DFT results

Within SCAN0, delafossite LaCuO2 (R-3m) (+3% uniaxial strain along [11-20]) is found to have a calculated E$_{g}$^dir of 4.776 eV, a total energy per atom referenced to zero strain of 5.919 meV atom⁻¹ and a σ$_{uniaxial}$ (tensile > 0) of 3.815 GPa. CuNi$_{3}$In$_{4}$ (Im-3m, cubic) was studied in r2SCAN+rVV10, where its ΔH$_{f}$ equals -0.08 eV atom⁻¹. CsSrH$_{2}$F (P4/mmm, tetragonal) (P = 1.5 GPa) was studied in r2SCAN+D3(BJ)-ATM, where its low-frequency dielectric constant equals 12.5. ZrTiAs$_{2}$ (R-3m, rhombohedral) was studied in r2SCAN, where its in-plane ρλ product equals 11.59 10⁻¹⁶ Ω m² and its c-axis resistivity–mean free path product equals 12.53 10⁻¹⁶ Ω m². W$_{4}$AlC (I422, tetragonal) was studied in MS2 (remark: doubtful: it includes the strain energy of another functional's geometry), where its energy of mixing ΔE$_{mix}$ (reference states: W$_{2}$Al and W$_{2}$C, both in space group I4/mcm) equals 176.1 meV atom⁻¹. Zr4NiCo (I422) was studied in r2SCAN, where its density of electronic states g(E) within roughly 0.2 eV on either side of the Fermi level equals 1.139 states/eV per atom. half-Heusler TiRhSb was studied in r2SCAN, where its V/N equals 19.0 Å3/atom. Within r2SCAN, ScAuCo$_{4}$ (F-43m, cubic) (remark: without LO-TO splitting) is found to have a maximum zone-center phonon frequency (no LO-TO splitting) of 307 cm⁻¹. ZnCd$_{2}$Se$_{3}$ (P3m1, trigonal) (uniaxial [0001] strain of -1%) was studied in RS-DDH, where its calculated bandgap equals 1.68 eV. Experimentally, unstrained ZnCd2Se3 (alloy, P63mc) has a band gap of 1.99 eV (295 K, photoluminescence). Within HSE06, TaMn4Ru (F-43m) (+2% biaxial strain in the (111) plane, other dimensions held) (remark: doubtful: the cell isn't fully relaxed) is found to have a softest optical mode frequency at q = 0 (negative if unstable) of 143.2 cm⁻¹. Zr$_{2}$SnSSe$_{5}$ (P3m1, trigonal) was studied in rVV10, where its ΔH$_{f}$ equals -1.04 eV atom⁻¹. LaScGa4 (P6/mmm) was studied in HSE06, where its bulk modulus equals 77 GPa. Ti$_{6}$Al$_{3}$CN$_{2}$ (Cm, monoclinic) was studied in HSE06, where its V/N equals 13.2 Å3/atom. Within r2SCAN, HfPdAgIn (F-43m, cubic) is found to have a unit-cell parameter a of 6.625 angstrom, a mass density of 11.59 g/cm³ and an avg. NN distance r$_{NN}$ of 2.869 angstrom. Within mBJ, K$_{5}$AuP$_{2}$ (R-3m, rhombohedral) is found to have a calculated E$_{g}$^dir of 2.312 eV. Zn$_{4}$TaNbN$_{6}$ (C2, monoclinic) was studied in HSE06, where its bulk modulus equals 165 GPa. Cd$_{2}$SeTe (R3m, rhombohedral) (uniaxial [0001] strain of +2%) was studied in PBEsol on HSE06 bands + SOC, where its isotropically averaged electron mobility μ$_{e}$ at 300 K equals 955.8 cm²/(V s), its μ$_{e}$ along the stress axis at 300 K equals 991.0 cm²/(V s), its mean electron mobility transverse to the applied stress at 300 K equals 938.2 cm²/(V s), its Tr(μ$_{h}$)/3 at T = 300 K equals 117.0 cm²/(V s), its hole mobility along the stress direction at 300 K equals 24.08 cm²/(V s) and its average hole mobility perpendicular to the stress at 300 K equals 163.4 cm²/(V s). Within HSE06, Au$_{2}$SnSSe$_{2}$ (Cmc2$_{1}$, orthorhombic) (lattice parameters set to Ag$_{2}$SnSSe$_{2}$ values) is found to have a calculated bandgap of 0.35 eV. Within r2SCAN, InAsS$_{4}$ (I-4, tetragonal) is found to have a CBM effective mass of 0.88 m_0. Within DD-RSH-CAM, LiCuGa2Se2S2 (C2) (-2.4% biaxial strain in the (010) plane) is found to have a calculated E$_{g}$^dir of 3.102 eV. SiGe (Amm2) was studied in HSE06, where its unit-cell parameter a equals 3.931 angstrom, its b lattice parameter equals 7.855 angstrom, its c-axis length equals 11.10 angstrom, its mass density equals 3.906 g/cm³, its avg. NN distance r$_{NN}$ equals 2.394 angstrom and its shortest Si–X distance (X in the first shell) equals 2.378 angstrom. Fr$_{2}$LuAgI$_{2}$Br$_{4}$ (I4/mmm, tetragonal) was studied in r2SCAN, where its ΔH$_{f}$ equals -1.77 eV atom⁻¹. Within PBEsol, Ta3Ti2 (I4/mmm) is found to have an in-plane ρλ product of 4.232 10⁻¹⁶ Ω m², a c-axis resistivity–mean free path product of 6.495 10⁻¹⁶ Ω m², a polycrystalline Poisson's ratio ν (Hill average) of 0.414, a polycrystalline P-wave velocity of 4.019 km/s, a shear sound speed (polycrystalline) of 1.539 km/s and a Debye temperature Θ$_{D}$ from the average sound velocity of 201.8 K. Within mBJ, Ag$_{4}$TiTeS$_{3}$ (Cm, monoclinic) is found to have a calculated bandgap of 1.57 eV. D022 Pd$_{3}$In (biaxial ε$_{∥}$ = +1%, (110) plane) was studied in HSE06, where its V/N equals 16.2 Å3/atom. Within r2SCAN+rVV10, CaRuO$_{4}$ (I4$_{1}$/a, tetragonal) (biaxial ε$_{∥}$ = -0.5%, (001) plane) is found to have a largest single-site spin moment (m$_{max}$) of 0.905 μB, a total energy per atom referenced to zero strain of 0.386 meV atom⁻¹ and a ⟨σ$_{∥}$⟩ (tension positive) of -0.990 GPa. LuInSi$_{2}$O$_{7}$ (C2, monoclinic) was studied in r2SCAN+D3(BJ) (remark: doubtful: it includes the strain energy of another functional's geometry), where its energy of mixing ΔE$_{mix}$ (reference states: In$_{2}$Si$_{2}$O$_{7}$ and Lu$_{2}$Si$_{2}$O$_{7}$, both in space group C2/m) equals 5.216 meV atom⁻¹. Ba$_{4}$MnZn$_{3}$Ge$_{4}$ (I-42m, tetragonal) was studied in PBEsol, where its V/N equals 25.2 Å3/atom. Within HSEsol, HfNbMo (Imma, orthorhombic) is found to have a calculated bandgap of 0.00 eV. Within PBEsol+D3(BJ)-ATM, Mg$_{2}$Sc$_{2}$N$_{2}$SO (I4/mmm, tetragonal) is found to have a bulk modulus of 160 GPa. Within TM, WMoIrRh (Pmmm, orthorhombic) is found to have a density of electronic states g(E) within roughly 0.2 eV on either side of the Fermi level of 0.488 states/eV per atom and a mean carrier speed at the Fermi energy of 7.004 10⁵ m/s. HfTi$_{2}$In (P4/mmm, tetragonal) was studied in PBEsol, where its V/N equals 18.6 Å3/atom.